* Tl2MgSnTe4 [I-42m]: HSEsol volume 31.6 Å³ per atom
* BaCs2F4 [No. 122]: HSE06 volume 22.3 Å³ per atom
* Ir3Te4 [No. 166]: r2SCAN+rVV10 volume 23.1 Å³ per atom
* Pb15Nb2Se3 [No. 187]: r2SCAN volume 28.6 Å³ per atom
* MoN [No. 62]: PBEsol volume 9.8 Å³ per atom; vs expt.: MoN (P63mc): volume = 10.01 Å³/atom (diffraction)
* Na3VO4 [Pmn21]: PBE volume 15.3 Å³ per atom
* tistarite (Ti2O3): HSE06 volume 10.3 Å³ per atom; vs expt.: volume = 10.53 Å³/atom (diffraction)
* UVB4 [Cmmm]: r2SCAN volume 10.0 Å³ per atom
* KLiGeF6 [R3]: HSEsol volume 14.6 Å³ per atom
* NaO3 [Imm2]: r2SCAN volume 13.1 Å³ per atom; vs expt.: volume = 13.33 Å³/atom (diffraction)
* NaAuS2 [C2/m]: HSE06 volume 23.2 Å³ per atom
* Fe2SrO4 [No. 40]: PBE+U volume 15.7 Å³ per atom; vs expt.: Fe2SrO4 (P21/c): volume = 14.32 Å³/atom (diffraction)
* YTe2 [No. 129]: r2SCAN volume 29.4 Å³ per atom
* VLiO2F2 [No. 11]: r2SCAN volume 10.9 Å³ per atom
* BaNaP [No. 194]: r2SCAN+rVV10 volume 28.1 Å³ per atom; vs expt.: BaNaP (P-62m): volume = 28.37 Å³/atom (diffraction)
* ScLaS3 [No. 62]: PBE volume 22.9 Å³ per atom
* RuOF2 [No. 20]: r2SCAN volume 11.5 Å³ per atom
* CsSbF6 [No. 160]: PBE volume 37.8 Å³ per atom; vs expt.: CsSbF6 (R-3): volume = 18.62 Å³/atom (diffraction)
* BaAg2RbTe4 [No. 107]: r2SCAN volume 32.7 Å³ per atom
* RhTi3B4 [No. 47]: PBE volume 10.2 Å³ per atom
* BaNiO2 [Fdd2]: r2SCAN volume 15.2 Å³ per atom; vs expt.: BaNiO2 (Cmcm): volume = 15.66 Å³/atom (diffraction)
* La2Se3 [No. 164]: r2SCAN volume 30.4 Å³ per atom
* CuAgCs2F6 [No. 225]: r2SCAN+rVV10 volume 15.9 Å³ per atom
* Au2HgO2 [No. 92]: r2SCAN+rVV10 volume 16.1 Å³ per atom